Simulation summary

crystal, symmetry, functional, remark, enthalpy of formation [eV per atom], experiment
orthorhombic PdSn4, Ccce, DFT-PBEsol, doubtful: it includes the strain energy of another functional's geometry, -0.27, formation enthalpy = -135 kJ/mol